## Mo5Pt4 (space group I4/mmm), (110) surface, 5.9 Å film
DFT (LDA) results
density of states N(E) averaged over approximately E_F ± 0.2 eV: 0.936 states/eV per atom

## Pd5CuGa6 (space group Cmmm), (010) surface, 6.5 Å film
HISS results
remark: doubtful
density of states N(E) averaged over approximately E_F ± 0.2 eV: 0.321 states/eV per atom

## Sr2CaMg3 (space group P4/mmm), (110) surface, 11.5 Å film
r²SCAN+rVV10 results
density of states N(E) averaged over approximately E_F ± 0.2 eV: 0.915 states/eV per atom

## orthorhombic Ba3Rh (110) surface (space group Cmcm, No. 63), film thickness 12.2 Å
AM05 results
density of states N(E) averaged over approximately E_F ± 0.2 eV: 0.798 states/eV per atom

## tetragonal CeScSi (space group I4/mmm, No. 139)
DFT-PBEsol results
density of states N(E) averaged over approximately E_F ± 0.2 eV: 3.071 states/eV per atom
spin polarization around the Fermi energy: 49.10 %
largest atomic spin magnetic moment: 0.678 μB
experimental value: CeScSi (P-1): ordered moment 1.51 μB (for Ce, 1.5 K, neutron powder diffraction)

## AlCu, (010) film, about 8 Å thick (on the ordered crystal's own axes), with Ti for the outermost Al
MS0 results
density of states N(E) averaged over approximately E_F ± 0.2 eV: 0.763 states/eV per atom

## monoclinic AgCu3Au4Sn4 (010) surface (space group C2/m, No. 12), film thickness 6.5 Å
HISS results
remark: doubtful: the k-mesh, or the interpolation on it, may be too coarse
density of states N(E) averaged over approximately E_F ± 0.2 eV: 0.238 states/eV per atom

## MgZrAg, (110) slab, approximately 12 Å thick, indexed in the ordered unit cell, with Cu on the outermost Ag sites
DFT-PBEsol results
density of states N(E) averaged over approximately E_F ± 0.2 eV: 0.733 states/eV per atom
spin polarization around the Fermi energy: -1.19 %
largest atomic spin magnetic moment: 0.189 μB